Calculations on CoSbS [Pca21] with r2SCAN+rVV10 yield an average volume per atom of 16.4 Å^3/atom. As measured, CoSbS (Pmn21) has a volume of 17.15 Å³/atom (diffraction).
With DFT (r2SCAN), we obtain for Be₂Cd₂S₃Se [R3m] an average volume per atom of 20.4 Å^3/atom.
With PET-OMat-S (machine-learned potential), we obtain for MgCeSn [I4/mmm] an average volume per atom of 27.7 Å^3/atom.
Calculations on Ga₂BP₃ [P3m1] (+2.4% [0001] uniaxial strain) with DFT (r2SCAN) yield an average volume per atom of 17.6 Å^3/atom.
With PBE0, we obtain for AlK₃P₂ [Ibam] an average volume per atom of 29.0 Å^3/atom. In the lab, AlK3P2 (P-1) shows a volume of 29.67 Å³/atom (diffraction).
Calculations on Cu2Al2SeS3 [C2] with r2SCAN+D3(BJ) yield an average volume per atom of 18.8 Å^3/atom.
Calculations on L21 AlFeCo₂ with EAM (force field) yield an average volume per atom of 12.2 Å^3/atom.
Calculations on BiIn₂Au₂Sb [P4̄m2] (biaxially strained by +3% in the (001) plane) with DFT (PBEsol) yield an average volume per atom of 25.8 Å^3/atom.
With SevenNet-l3i5 (machine-learned potential), we obtain for GaRuSr₂N [P4/mmm] an average volume per atom of 23.1 Å^3/atom.
Calculations on Ba4SeTe3 [Cmmm] (+1.6% biaxial strain in the (001) plane) with DFT (PBEsol) yield an average volume per atom of 40.9 Å^3/atom.
Calculations on Y₃PSe₂ [P3̄m1] with MS2 yield an average volume per atom of 23.3 Å^3/atom.
Calculations on Sc2AgGa3 [Pmm2] (at 12 GPa) with hybrid DFT (HSE06) yield an average volume per atom of 16.3 Å^3/atom.
With MACE-MPA-0 (machine-learned potential), we obtain for Ga4Se3S2 [C2/m] an average volume per atom of 21.6 Å^3/atom.
With DFT-LDA, we obtain for NO2 [P-1] an average volume per atom of 10.8 Å^3/atom. As measured, NO2 (P21/c) has a volume of 13.54 Å³/atom (228 K, diffraction).
Calculations on InSc₂N [R3̄m] with WC yield an average volume per atom of 16.8 Å^3/atom.
With PET-OMat-S (machine-learned potential), we obtain for PbCuSr₂Te₄ [P2/m] an average volume per atom of 34.3 Å^3/atom.
With DFT (r2SCAN), we obtain for RhTlF₆ [R3̄] an average volume per atom of 13.5 Å^3/atom.
With DFT (r2SCAN), we obtain for CaCdZnS3 [Cm] an average volume per atom of 24.9 Å^3/atom.
With r2SCAN+D3(BJ), we obtain for AlBNAs [Amm2] an average volume per atom of 16.1 Å^3/atom.
Calculations on Hf₃GeO₈ [P4̄3m] with DFT-LDA yield an average volume per atom of 10.3 Å^3/atom.
Calculations on ordered W₀.₅Mo₀.₅Pd₂ [P4/mmm] with EAM (force field) yield an average volume per atom of 15.9 Å^3/atom.
With DFT (r2SCAN), we obtain for Na2Sb2STe2Se [P1] an average volume per atom of 30.9 Å^3/atom.
Calculations on Mn₂Ta₃ [R3̄m] with DFT-LDA yield an average volume per atom of 14.4 Å^3/atom.
With OFR2, we obtain for Cd₃InZn [Cm] an average volume per atom of 22.4 Å^3/atom.
With DFT-LDA, we obtain for GaHg₂CuTe₄ [I4̄2m] an average volume per atom of 30.0 Å^3/atom.
With PET-OMat-S (machine-learned potential), we obtain for PbV₅ [Cmmm] an average volume per atom of 15.1 Å^3/atom.
Calculations on Sr₆AsN [C2/m] with hybrid DFT (HSE06) yield an average volume per atom of 40.2 Å^3/atom.
Calculations on TiZrSr₂O₆ [C2/m] with r2SCAN+D3(BJ)-ATM yield an average volume per atom of 12.8 Å^3/atom.
Calculations on TiPSe [Immm] with HISS+SOC yield an average volume per atom of 16.1 Å^3/atom.
Calculations on LuHfPd2 [Pm] with hybrid DFT (HSE06) yield an average volume per atom of 19.7 Å^3/atom.
With PET-OMAD-S (machine-learned potential), we obtain for SrSn4Se5 [Immm] an average volume per atom of 27.2 Å^3/atom.
With BEEF-vdW, we obtain for Sn₂Pb₂SSe₃ [Pmm2] (-1.5% [010] uniaxial strain) an average volume per atom of 29.2 Å^3/atom.